First-principles data

formula & space group & theory & refractive index in the long-wavelength limit & clamped-ion dielectric permittivity ε(∞) & 589 nm refractive index & long-wavelength refractive-index anisotropy & birefringence at 589 nm & νd & experiment \\
\hline
NaInSi2O6 & C2/c & r²SCAN shifted to the HSE06 gap & 1.66 & 2.74 & 1.67 & 0.005 & 0.005 & 66 & refractive index = 1.693 (at 589 nm, petrographic microscope) \\